Calculated properties

PET-OMat-S (machine-learned potential) run on Zn4S3Se (space group P3m1) finished: volume = 21.0 Å^3/atom
PET-OMat-S (machine-learned potential) run on Ge₂SiC (space group #156) finished: volume = 16.7 Å^3/atom
WC run on Ba2CoNiO5 (space group P4/mmm) finished: volume = 13.1 Å^3/atom
BLYP run on Cd₂TiSnO₆ (space group #146) finished: volume = 13.4 Å^3/atom
PBE run on rock-salt potassium iodide finished: volume = 46.4 Å^3/atom [experimental value: volume = 44.09 Å³/atom (diffraction)]
PBEsol run on rock-salt chromium mononitride (remark: not the ground state) finished: volume = 8.3 Å^3/atom [experimental value: volume = 8.92 Å³/atom (diffraction)]
r2SCAN run on In₄GaAs₅ (space group #44) finished: volume = 27.3 Å^3/atom
PET-OMAD-S (machine-learned potential) run on In₃AlGa₂P₃As₃ (space group #8) finished: volume = 24.1 Å^3/atom
MACE-MPA-0 (machine-learned potential) run on Cs₃OCl (space group #62) finished: volume = 36.8 Å^3/atom [experimental value: volume = 34.30 Å³/atom (diffraction)]
PBE run on RhCu₂ (space group #139) finished: volume = 12.8 Å^3/atom
GFN1-xTB (tight binding) run on Co₃PtSi₄ (space group #146) finished: volume = 12.6 Å^3/atom
PET-OMAD-S (machine-learned potential) run on GaAlP₂ (space group #160) finished: volume = 20.3 Å^3/atom
MACE-MPA-0+D3(BJ) (machine-learned potential) run on HfZrS₆ (space group #6) finished: volume = 20.2 Å^3/atom
PBE run on sphalerite-type cadmium selenide finished: volume = 30.0 Å^3/atom [experimental value: CdSe (P63mc): volume = 28.05 Å³/atom (diffraction)]
PBEsol run on Hg₂STe (space group #160) finished: volume = 30.0 Å^3/atom
PET-OMat-S (machine-learned potential) run on EuGe2-type calcium disilicide (space group #164) finished: volume = 21.4 Å^3/atom [experimental value: volume = 22.25 Å³/atom (diffraction)]
PBEsol run on Co3NiPd4 (space group R-3m) finished: volume = 12.7 Å^3/atom
MACE-MPA-0 (machine-learned potential) run on PtNiGe (space group I-4m2) (remark: doubtful: it relaxed to a cell whose proportions differ from the given one's by over 8%) finished: volume = 15.3 Å^3/atom
LDA run on Sc₂InGa₂N₅ (space group #44) finished: volume = 10.6 Å^3/atom
PBEsol run on HfZr₂TiO₈ (space group #82) finished: volume = 10.8 Å^3/atom
PET-MAD-S 1.6 (machine-learned potential) run on GeSi₇ (space group #35) finished: volume = 21.6 Å^3/atom
RPBE run on B3 magnesia finished: volume = 12.9 Å^3/atom [experimental value: MgO (Fm-3m): volume = 9.28 Å³/atom (77 K, diffraction)]
r2SCAN+D3(BJ) run on SnSSe (space group P21/m) finished: volume = 24.7 Å^3/atom
EAM (force field) run on CoAuAl3 (space group P3m1) finished: volume = 16.9 Å^3/atom